How well do first-principles methods describe PbCuAsS3 (Pmn21)?

Volume
- calculated, OFR2: 22.29 Å³/atom
- calculated, vdW-DF-cx: 21.89 Å³/atom
- calculated, r2SCAN-L: 23.22 Å³/atom
- calculated, HSE06: 23.53 Å³/atom
- calculated, PBE: 23.89 Å³/atom
- calculated, revTPSS: 22.18 Å³/atom
- calculated, LAK: 24.96 Å³/atom
- calculated, B3LYP: 25.95 Å³/atom
- calculated, vdW-DF2: 26.34 Å³/atom
- calculated, r2SCAN: 23.15 Å³/atom
- calculated, PBE0: 23.49 Å³/atom
- calculated, PBEsol: 21.89 Å³/atom
- calculated, LDA: 21.05 Å³/atom
- calculated, AM05: 22.47 Å³/atom
- measured: 22.49 Å³/atom (diffraction)
- measured: 22.44 Å³/atom (diffraction)

Band gap
- calculated, GLLB-SC, on the r2SCAN structure: 2.15 eV
- calculated, r2SCAN, corrected for spin-orbit coupling: 0.63 eV
- calculated, BLYP: 0.75 eV
- calculated, PBE: 0.80 eV
- calculated, r2SCANh, on the r2SCAN structure: 1.64 eV
- calculated, AM05: 0.82 eV
- calculated, TASK, on the r2SCAN structure: 1.56 eV
- calculated, r2SCAN0, on the r2SCAN structure: 2.57 eV
- calculated, r2SCAN0: 2.60 eV
- calculated, LDA: 0.68 eV
- calculated, PBE0: 2.45 eV
- calculated, PBEsol: 0.73 eV
- calculated, r2SCAN: 1.05 eV
- calculated, HSE06: 1.70 eV
- measured: 1.33 eV (295 K)

Density
- calculated, r2SCAN: 5.28 g/cm³
- calculated, r2SCAN+rVV10: 5.43 g/cm³
- measured: 5.41 g/cm³ (seligmannite, calculated from cell, X-ray cell)
- measured: 5.38 g/cm³ (seligmannite)
- measured: 5.54 g/cm³ (seligmannite, calculated from X-ray cell)

Static dielectric constant
- calculated, LDA: 23.4
- calculated, PBEsol: 23.1
- calculated, r2SCAN+rVV10: 19.6
- calculated, HSE06: 16.9
- calculated, r2SCANh: 17.2
- calculated, B3LYP: 13.5
- calculated, revPBE+D3: 22.1
- calculated, BLYP: 15.3
- calculated, PBE: 20.3
- calculated, PBE0: 16.6
- calculated, HSE06+D3: 19.6
- calculated, r2SCAN+D3: 19.5
- calculated, r2SCAN: 18.3
- calculated, r2SCAN+D4: 18.8
- measured: 40 (seligmannite, 295 K, at 2 GHz)